Simulation summary

Zr2PtNiSi2 in P2_1/m; DFT (PBEsol); computed E_g 0.00 eV
TlTiOSe in Pmm2; DFT (PBEsol); density of states N(E) averaged over approximately E_F ± 0.2 eV 0.557 states/eV per atom; avg. Fermi velocity v_F 3.112 10⁵ m/s; spin polarization near the Fermi level 15.55 %; maximum site-projected spin moment 0.149 μ_B
WS3 in Pm-3m; PET-MAD-S 1.6 (machine-learned potential) (remark: without LO-TO splitting); ω_max(Γ) 356 cm-1
CuMnO2 in P-1, +3% uniaxial strain along [001]; DFT (PBE); effective mass of electrons 0.99 m_0
ordered Hf0.5Zr0.5NbO4 in P2/m, -1.5% [010] uniaxial strain; PET-OMAD-S (machine-learned potential); ΔE vs. the undeformed cell 1.475 meV per atom; tension-positive uniaxial stress -3.121 GPa
ordered CdSe0.25Te0.75 in I-42m; PBE+D3; effective mass of electrons 0.05 m_0
ordered Ge0.25Si0.75 in P2_1/m, P = 4.5 GPa; GW (G0W0 from PBE); computed E_g 0.69 eV
LiBe2CdGe in P4/nmm; PET-OMAD-S (machine-learned potential); average volume per atom 15.3 Å³/atom
CdZn5O6 in P3m1, ε_biax = -1% in the (0001) plane; DFT (PBE); average volume per atom 13.0 Å³/atom
Pb5STe4 in I4/mmm, at 2 GPa; PET-OMat-S (machine-learned potential); average volume per atom 32.4 Å³/atom
Ag2CuSn in Pmm2; LAK (remark: doubtful: it includes the strain energy of another functional's geometry); ΔH_f 0.16 eV/atom
HfNbSe4, sheet; DFT (PBE); vacuum work function 5.13 eV
InGaAlP3 in Imm2, +3% biaxial strain in the (001) plane, other dimensions held; revPBE; effective mass of electrons 0.09 m_0
BaSc2Si2O8 in P-3c1; rigid-ion Morse (force field) (remark: doubtful: it relaxed to a cell whose proportions differ from the given one's by over 8%); minimum optical phonon frequency ω_min at the Γ point (imaginary modes negative) 42.13 cm-1
InTe in Fm-3m; DFT (PBEsol); density of states N(E) averaged over approximately E_F ± 0.2 eV 0.489 states/eV per atom; avg. Fermi velocity v_F 9.486 10⁵ m/s; polarization-averaged intraband plasma energy 6.562 eV; direction-averaged resistivity scaling figure of merit (ρ_0λ) 12.12 10⁻¹⁶ Ω m²
Zr2AlC MAX phase in P63/mmc; DFT (PBE); density of states N(E) averaged over approximately E_F ± 0.2 eV 0.329 states/eV per atom
BaCd2P2 in P-3m1, ε_biax = +1.6% in the (0001) plane; DFT (PBE) (remark: doubtful); static dielectric constant ε_0 25.4
ordered CsSnBr1.5I1.5 in Pmmm, ε_biax = -1.5% in the (001) plane; DFT (PBE); unit-cell edge length a 5.798 Å; cell parameter along the b axis 6.055 Å; c-axis length 12.70 Å; crystal density 4.184 g cm⁻³; ⟨d_NN⟩ 3.236 Å; minimum first-shell distance around Cs 4.193 Å
TaMoC2 in P4/mmm; DFT (PBEsol); density of states N(E) averaged over approximately E_F ± 0.2 eV 0.448 states/eV per atom; avg. Fermi velocity v_F 7.041 10⁵ m/s; arithmetic mean of the Voigt and Reuss shear moduli 214.7 GPa; VRH-averaged elastic modulus E 535.0 GPa; single-crystal elastic constant C11 630.4 GPa; single-crystal elastic constant C12 307.3 GPa
Ba3ZrTi2O9 in Pmm2; HSE06 hybrid DFT; computed lowest direct band-gap energy E_dir 3.987 eV
CaAuBi in F-43m; PBE+D3; density of states N(E) averaged over approximately E_F ± 0.2 eV 0.123 states/eV per atom
ordered Ba0.5Sr0.5CaSn in Pmn2_1, +1.8% [001]/[100] shear strain; PET-OMAD-S (machine-learned potential); ΔE vs. the undeformed cell 0.800 meV per atom; shear stress 0.418 GPa
KInF4 in I-4m2; DFT (PBEsol); minimum optical phonon frequency ω_min at the Γ point (imaginary modes negative) -148.5 cm-1
CaY2CrO6 in R-3, P = 12 GPa; LAK; computed E_g 0.00 eV
L10 FeNi in P4/mmm, ε_biax = -2% in the (001) plane; EAM (force field); average volume per atom 10.2 Å³/atom; vs measured: unstrained FeNi (P4/mmm): volume 11.49 Å³/atom (diffraction)
RuAsP in Pmn21; DFT (PBE) (remark: doubtful); harmonic average of the effective mass of holes over crystal directions 0.315 m_0
CaCd2Sb2 in P-3m1; PET-OMAD-S (machine-learned potential); minimum optical phonon frequency ω_min at the Γ point (imaginary modes negative) 44.82 cm-1
MgPb3O4 in I4mm; DFT-LDA; effective mass of electrons 0.49 m_0
K2AgBr3 in P-3m1; DFT-LDA; computed lowest direct band-gap energy E_dir 2.352 eV
Ge2SeTe in P21/m; GLLB-SC; computed lowest direct band-gap energy E_dir 1.005 eV
Al3B5N8 in P3m1; r2SCAN+D3(BJ); density of states N(E) averaged over approximately E_F ± 0.4 eV 0.163 states/eV per atom
ReMoO6 in P2_1/m; DFT (PBE); average volume per atom 13.8 Å³/atom